Computed values

At the DFT-PBE level, the (001) face of tetragonal scheelite VBiO4 (t_film = 5.9 Å) shows a calculated E_g (direct) of 2.662 eV. At the r2SCAN+D4 level, a nanosheet of Bi2Te3 in R-3m (2-layer) shows a calculated E_g (direct) of 0.933 eV. Experiment gives bulk Bi2Te3 (R-3m) a smallest direct gap of 0.18 eV. According to PBE0@PBE, a sheet of 1T-HfSe2 in P-3m1 (4 layers) has a calculated E_g (direct) of 2.995 eV. In the lab, bulk HfSe2 (1T, P-3m1) shows a smallest direct gap of 2.02 eV (reflectivity). At the HSEsol level, a nanosheet of WSTe in R3m (1 layer thick) shows a calculated E_g (direct) of 2.267 eV. According to DFT-PBE, the (11-20) face of GeSiCSn in R3m (t_film = 7.5 Å) has a calculated E_g (direct) of 0.254 eV. According to DFT-HSE06, TiLi2F6 in P42/mnm has a calculated E_g (direct) of 6.674 eV. At the HSE06@PBE level, the (110) face of SnGeSSe in Pmc21 (t_film = 14.6 Å) shows a calculated E_g (direct) of 1.584 eV. At the DFT-PBEsol level, the (010) face of SnTiO4 in Cmmm (t_film = 10.0 Å) shows a calculated E_g (direct) of 1.592 eV. At the DFT-PBE level, the (11-20) face of ferroelectric NbLiO3 (t_film = 5.2 Å) shows a calculated E_g (direct) of 3.436 eV. Experimentally, bulk NbLiO3 (R3c) has a smallest direct gap of 4.3 eV (single crystal, 298 K, direct transition). According to DFT (LDA), RbAsF6 in R-3 has a calculated E_g (direct) of 5.260 eV. According to DFT-r2SCAN, the (0001) face of β-Sn3N4 (t_film = 8.6 Å) has a calculated E_g (direct) of 0.313 eV. As measured, bulk Sn3N4 (Fd-3m) has a band gap of 1.6 eV (powder, soft X-ray absorption and emission spectroscopy). According to DFT-PBE, the (11-20) face of CdBeSSe in R3m (t_film = 3.9 Å) has a calculated E_g (direct) of 2.823 eV. At the HSE06@PBE level, the (010) face of Ga2AlInP4 in Cm (t_film = 5.9 Å) shows a calculated E_g (direct) of 1.845 eV. According to HSE06@PBE, MoSeS in Pm has a calculated E_g (direct) of 1.815 eV. According to DFT-PBE, the (100) face of Ge2Si5C in I-4 (t_film = 5.3 Å) has a calculated E_g (direct) of 0.782 eV. At the DFT-PBEsol level, the (010) face of TiSiO4 in Cmmm (t_film = 15.7 Å) shows a calculated E_g (direct) of 0.873 eV. According to vdW-DF-cx, the (110) face of ordered Ge0.5Si0.5O2 in C2221 (t_film = 5.0 Å) has a calculated E_g (direct) of 4.564 eV. At the DFT-HSE06 level, the (100) face of ZrMgLi2O4 in I-4m2 (t_film = 4.2 Å) shows a calculated E_g (direct) of 5.081 eV. According to PBE0, the (11-20) face of ordered ZnS0.4Te0.6 in R3m (t_film = 8.2 Å) has a calculated E_g (direct) of 3.489 eV. At the PBE0@PBE level, the (100) face of Y2Si3N4O3 melilite (t_film = 7.6 Å) shows a calculated E_g (direct) of 3.429 eV. At the HSE06@PBE level, the (001) face of B1 AlN (t_film = 14.2 Å) shows a calculated E_g (direct) of 4.442 eV. As measured, AlN (F-43m) has a smallest direct gap of 5.93 eV (film, spectroscopic ellipsometry). At the PW91 level, the (110) face of rock-salt AgCl in Fm-3m (t_film = 15.4 Å) shows a calculated E_g (direct) of 0.948 eV. Measurements on bulk AgCl (Fm-3m) find a smallest direct gap of 5.15 eV. At the DFT-PBE level, the (11-20) face of GaLiAsI in R3m (t_film = 10.4 Å) shows a calculated E_g (direct) of 1.047 eV. At the PBE0@PBE level, γ-GaSe shows a calculated E_g (direct) of 2.310 eV. Experimentally, GaSe (R3m) has a band gap of 2.0 eV.